B1 InN, +1.6% (001) biaxial strain
functional: PW91
atomic volume: 13.2 Å³/atom
experiment: unstrained InN (P63mc): volume = 15.39 Å³/atom (diffraction)

In2Ga2P3Sb in Amm2, -2.4% strain applied along the [100] axis
functional: PBE
atomic volume: 25.6 Å³/atom

B27 TiSi, -1.5% strain applied along the [001] axis
functional: PET-MAD-S 1.6 (machine-learned potential)
atomic volume: 14.7 Å³/atom

Lu2Fe2O5 in Pbam
functional: PBE+U
atomic volume: 11.8 Å³/atom

BaCuB2O5 in C2
functional: PET-OMat-S (machine-learned potential)
atomic volume: 13.7 Å³/atom
experiment: volume = 13.04 Å³/atom (diffraction)

AlOCl in Pmmn, -2% strain applied along the [100] axis
functional: r2SCAN+rVV10
atomic volume: 14.5 Å³/atom
experiment: unstrained AlOCl (Pmmn): volume = 16.71 Å³/atom (diffraction)

AgCu2AuSn2 in I4mm, at p = 3 GPa
functional: PBE
atomic volume: 18.5 Å³/atom

Ga2AlBP4 in P3m1
functional: PET-OMAD-S (machine-learned potential)
atomic volume: 17.9 Å³/atom

In3GaAs4 in P-43m
functional: PET-OMAD-S (machine-learned potential)
atomic volume: 26.8 Å³/atom

HfWO5 in I4mm, at p = 10 GPa
functional: PBE
atomic volume: 18.0 Å³/atom

Ir3Ge7 in Im-3m, -1% strain applied along the [001] axis
functional: r2SCAN
atomic volume: 16.4 Å³/atom

InCuO in C2/m
functional: PBEsol
atomic volume: 16.4 Å³/atom

InTe in C2/m
functional: PBEsol+D3(BJ)
atomic volume: 28.0 Å³/atom
experiment: InTe (Fm-3m): volume = 29.22 Å³/atom (diffraction)

Ba2ZrHfO6 in P4/mmm, P4/mmm before relaxation
functional: PBE
atomic volume: 15.0 Å³/atom

ScAgTi2O6 in I-42m
functional: r2SCAN
atomic volume: 10.8 Å³/atom

YVO2Se2 in P-4m2, at 1.5 GPa
functional: PBE
atomic volume: 19.5 Å³/atom

CdSc2Te4 in I-4
functional: PET-OMat-S (machine-learned potential)
atomic volume: 38.1 Å³/atom

C54-TiSi2, at p = 12 GPa
functional: PBE
atomic volume: 13.2 Å³/atom
experiment: TiSi2 (Fddd) at ambient pressure: volume = 14.14 Å³/atom (diffraction)

Hf8Al2C3N3 in P3m1
functional: PET-OMat-S (machine-learned potential)
atomic volume: 14.2 Å³/atom

Pb2HfNbO6 in P4/mmm
functional: MACE-MPA-0 (machine-learned potential)
atomic volume: 14.2 Å³/atom

B3P2As in I-4m2
functional: PBEsol
atomic volume: 12.2 Å³/atom

Zn2SnGeO6 in R3
functional: rigid-ion Morse (force field)
atomic volume: 10.4 Å³/atom

CoNiGeSi in Pmm2
functional: PBEsol
atomic volume: 11.8 Å³/atom

MnFeNi2 in I-4m2
functional: PET-OMat-S (machine-learned potential)
remark: not the ground state
atomic volume: 11.0 Å³/atom

dhcp Al in P63/mmc
functional: PET-OMat-S (machine-learned potential)
atomic volume: 16.4 Å³/atom
experiment: Al (Fm-3m): volume = 16.41 Å³/atom (diffraction)

MAX-phase Mo2GaC
functional: PBEsol
atomic volume: 13.0 Å³/atom

ZrNbC2 in R-3m
functional: r2SCAN+SOC
atomic volume: 12.1 Å³/atom

24R-SiC, +2% (0001) biaxial strain
functional: PBEsol
atomic volume: 10.7 Å³/atom
experiment: unstrained SiC (24-layer polytype, R3m): volume = 10.37 Å³/atom (diffraction)

InAlSe3 in P63/mmc
functional: PET-OMat-S (machine-learned potential)
atomic volume: 25.0 Å³/atom

Na4LiF5 in R-3m, +1% strain applied along the [0001] axis
functional: PBEsol
atomic volume: 11.7 Å³/atom

Hg2Zn5S6Se in R3m, -2.25% (0001) biaxial strain
functional: PBE
atomic volume: 21.8 Å³/atom

M'-LuTaO4 in P2/c
functional: PET-OMat-S (machine-learned potential)
remark: doubtful: this method may have relaxed the cell to another structure than the given one
atomic volume: 12.6 Å³/atom
experiment: volume = 11.92 Å³/atom (diffraction)